First-principles data

tetragonal tin gallium tantalum oxide Sn$_{2}$GaTaO$_{6}$ [P4/mmm, No. 123] by mBJ => calculated bandgap energy 2.30 eV
tetragonal Sr$_{2}$NaCBr [P4mm, No. 99] by GGA-PBEsol => calculated bandgap energy 0.00 eV
BaSrTi2O6 [R3m] by PBE0 => calculated bandgap energy 4.27 eV [observed: Ba0.5Sr0.5TiO3 (alloy, Pm-3m): optical gap 3.05 eV (film, spin-coated at 5500 rpm on Si, annealed at 850 C, Tauc plot from reflectance)]
TiNbAlC [P-6m2], +1% uniaxial strain along [0001] by RPBE => calculated bandgap energy 0.00 eV
rhombohedral gallium scandium indium nitride Ga$_{2}$ScInN$_{4}$ [R3m, No. 160] by r²SCAN => calculated bandgap energy 1.73 eV
tetragonal HfZrGeTiO$_{8}$ [I$\bar{4}$, No. 82] by r²SCAN => calculated bandgap energy 3.56 eV
trigonal Al$_{2}$InBN$_{4}$ [P3m1, No. 156] by GW (G₀W₀@PBE) => calculated bandgap energy 1.98 eV
orthorhombic silica (SiO$_{2}$) [Fddd, No. 70], (001) plane strained biaxially by -0.5% by HSE06@PBE => calculated bandgap energy 7.55 eV [observed: unstrained SiO2 (α-quartz, P3121): band gap 8.9 eV]
trigonal magnesium zinc oxide Mg$_{3}$ZnO$_{4}$ [P3m1, No. 156] by GLLB-SC => calculated bandgap energy 4.49 eV
tetragonal lead zirconium titanium oxide Pb$_{3}$ZrTi$_{2}$O$_{9}$ [P4mm, No. 99], (001) plane strained biaxially by +1% by GGA-PBEsol => calculated bandgap energy 1.61 eV
Na4GeO3 [Cc] by r²SCAN => calculated bandgap energy 2.26 eV
monoclinic Y$_{2}$GeSiO$_{7}$ [Cm, No. 8] by GW (G₀W₀@PBE) => calculated bandgap energy 6.52 eV
Na2MnF6 [Fm-3m] by HSE => calculated bandgap energy 5.44 eV
Na2Si2Se5 [Cmcm], -2.25% biaxial strain in the (100) plane by HSE06@PBE => calculated bandgap energy 3.36 eV
PbSnPBi [R3m] by LAK => calculated bandgap energy 0.00 eV
Sc2InN3 [Immm], +2.4% biaxial strain in the (001) plane, other dimensions held by GGA-PBE => calculated bandgap energy 1.15 eV
In2AlP3 [P3m1] by PBE0 => calculated bandgap energy 2.51 eV
SiGe [P3m1] by DFT-LDA => calculated bandgap energy 0.15 eV [observed: Si0.5Ge0.5 (alloy, amorphous): optical gap 1.45 eV (film, hydrogenated a-Si,Ge:H, about 50 at.% Ge, glow discharge, Tauc plot)]
FeSi-type RuGe, external pressure of 2 GPa by GGA-PBE (remark: doubtful: the gap is so narrow that the bands may be crossed or inverted) => calculated bandgap energy 0.13 eV [observed: RuGe (B20 cubic, P213) at ambient pressure: band gap 0.15 eV (ceramic, electrical resistivity)]
rock-salt rubidium hydride [Fm$\bar{3}$m, No. 225], ε$_{biax}$ = +1.5% in the (001) plane, all other strains zero by GW (G₀W₀@PBE) => calculated bandgap energy 5.13 eV [observed: unstrained RbH (Fm-3m): optical gap 4.91 eV (at an unstated temperature, by optical transmission)]
tetragonal nickel selenide (NiSe) [P4$_{2}$/mmc, No. 131], +1.5% uniaxial strain parallel to [001] by DFT-LDA => calculated bandgap energy 0.00 eV
monoclinic Mo$_{3}$WS$_{5}$Se$_{3}$ [Pm, No. 6], strained +6.75% in shear between [010] and [001] by GFN1-xTB (tight binding) (remark: doubtful: it relaxed to a cell whose proportions differ from the given one's by over 8%) => calculated bandgap energy 0.94 eV
orthorhombic intermetallic Mg$_{2}$Cd [Cmcm, No. 63] by DFT-LDA => calculated bandgap energy 0.00 eV
Sb2SSeTe [R3m, no. 160], (0001)-plane biaxial strain: -0.75% by GW (G₀W₀@PBE) => calculated bandgap energy 0.66 eV